hybrid DFT (HSE06) gives ordered Ge0.5Si0.5 [I-4m2] a calculated Eg^dir of 0.86 eV and a calculated electronic band gap Eg with SOC included of 0.79 eV. As measured, Ge0.5Si0.5 (alloy, amorphous) has an optical gap of 1.45 eV (film, hydrogenated a-Si,Ge:H, about 50 at.% Ge, glow discharge, Tauc plot).
DFT (r2SCAN) predicts that La3ZnO6 [Cmc21] has an incompressibility of 110 GPa.
DFT (r2SCAN) gives the (0001) surface of WPt2 [P63/mmc] a specific surface energy of 1.46 J m-2.
DFT (r2SCAN) gives Ag2SiF6 [C2/m] a G-modulus of 6 GPa and a Young's modulus of 16 GPa.
DFT (r2SCAN) gives Be2GeSiAs4 [I-4] a G-modulus of 61 GPa and a Young's modulus of 142 GPa.
DFT (r2SCAN) gives Zr4C2ON [R-3m] an incompressibility of 227 GPa.
r²SCAN+rVV10 gives ordered Ge13Te1.5Se0.5 [Pm] a magnetization M of 0.00 μ_B/atom.
DFT (r2SCAN) gives Ni2Ir3Zn3 [Amm2] a G-modulus of 57 GPa and a Young's modulus of 158 GPa.
hybrid DFT (HSE06) predicts that La2Mo3O12 [C2/c] has a calculated energy gap of 5.10 eV. Experimentally, it has a band gap of 3.6 eV (crystalline La2Mo3O12 with isolated MoO4 tetrahedra, powder, diffuse reflectance).
DFT (r2SCAN) predicts that Ca6GeAsN2 [P42/mnm] has a V/N of 21.6 A^3/atom.
r²SCAN+rVV10 predicts that Li6Bi7Te14 [P-3m1] has an enthalpy of formation of -0.54 eV/atom.
r²SCANh predicts that Sr12PbBi5PtSc5O36 [P1] has a calculated energy gap of 1.91 eV.